First-principles data

orthorhombic CaCl2 (No. 58), S incorporated on the Cl sublattice (SCl), doped with 6.25% sulfur by DFT (PBE) → calculated widest gap near the Fermi level 3.802 eV, calculated gap between filled and empty levels 0.901 eV; vs observed: undoped CaCl2 (Pnnm): band gap = 10.5 eV (single crystal, XPS and quantum yield)
MgO4Zn3 (No. 156) by HSE06@PBE → calculated widest gap near the Fermi level 3.024 eV, calculated gap between filled and empty levels 3.024 eV; vs observed: Mg0.25Zn0.75O (alloy, wurtzite, P63mc): band gap = 3.8 eV (film, 300 K, optical absorption)
ZrSnS3Se (P3m1), neutral S vacancy (site 3 of 3), 24-atom cell by HSE06@PBE → calculated widest gap near the Fermi level 1.286 eV, calculated gap between filled and empty levels 1.286 eV
Ge2Sc2Te5 (No. 164), neutral Ge-on-Sc antisite (GeSc), 36 atoms/cell by DFT-LDA → calculated widest gap near the Fermi level 0.639 eV, calculated gap between filled and empty levels 0.000 eV
Ba2O6SnTi (No. 225) by PBE0 → calculated widest gap near the Fermi level 4.840 eV, calculated gap between filled and empty levels 4.840 eV
AlGaN2 (No. 156), neutral Ga-on-Al antisite (GaAl) (site 2 of 3), 48 atoms/cell by DFT-LDA → calculated widest gap near the Fermi level 2.488 eV, calculated gap between filled and empty levels 2.488 eV
spinel Mg2O4Si by HSE06 hybrid DFT → calculated widest gap near the Fermi level 6.652 eV, calculated gap between filled and empty levels 6.652 eV; vs observed: Mg2O4Si (forsterite, Pnma): band gap = 8.8 eV (298 K, approximate value)
Pb5S4Te (I4/m), neutral Pb vacancy (next to 4 S and 2 Te), 30-atom cell by r2SCAN+rVV10 → calculated widest gap near the Fermi level 0.854 eV, calculated gap between filled and empty levels 0.000 eV
Al2AsGaSb2 (No. 8), neutral Ga-on-Sb antisite (GaSb), 30 atoms/cell by r2SCAN meta-GGA → calculated widest gap near the Fermi level 0.467 eV, calculated gap between filled and empty levels 0.000 eV
Pb4S5Sn (No. 166), Br incorporated on the S sublattice (BrS) (site 1 of 3), doped with 6.67% bromine by DFT (PBE) → calculated widest gap near the Fermi level 0.280 eV, calculated gap between filled and empty levels 0.000 eV; vs observed: undoped Pb0.8Sn0.2S (alloy, Pnma): band gap = 1.22 eV (295 K, diffuse reflectance)
Mg2O5Zn3 (No. 160) by revTPSS → calculated widest gap near the Fermi level 1.292 eV, calculated gap between filled and empty levels 1.292 eV; vs observed: Zn0.6Mg0.4O (alloy, wurtzite, P63mc): optical gap = 4.35 eV (film, 298 K, approximate, excitonic absorption edge, barrier layers, optical transmittance)
N3Sc2Y (No. 63) by r2SCAN meta-GGA → calculated widest gap near the Fermi level 0.422 eV, calculated gap between filled and empty levels 0.422 eV